Calculated properties

* orthorhombic KLi₂P (Pmmn): PBEsol+D3 theoretical minimum direct band gap 1.130 eV
* orthorhombic Mo₃Te₈W (Imm2), ε_biax = -1.5% in the (010) plane: r²SCAN+rVV10 theoretical minimum direct band gap 1.018 eV
* hexagonal Xe (P6₃/mmc), external pressure of 3 GPa: optB86b-vdW theoretical minimum direct band gap 6.417 eV; vs observed: Xe (solid, Fm-3m) at ambient pressure: band gap 9.3 eV (55 K)
* rutile GeO2 (P42/mnm), +3.6% shear strain between [001] and [100]: GLLB-SC theoretical minimum direct band gap 3.655 eV; vs observed: unstrained GeO2 (rutile, P42/mnm): band gap 4.68 eV
* MgTe (R3m): mBJ theoretical minimum direct band gap 3.509 eV; vs observed: MgTe (F-43m): band gap 3.6 eV
* orthorhombic InS (Pnnm): HSEsol theoretical minimum direct band gap 2.225 eV; vs observed: smallest direct gap 2.45 eV (single crystal, 290 K, electroreflectance)
* cubic AuLiScTl (F4̄3m): DFT-LDA theoretical minimum direct band gap 1.017 eV
* orthorhombic MgO₅SnZn₃ (Imm2): HSE06 hybrid DFT (remark: doubtful) theoretical minimum direct band gap 1.067 eV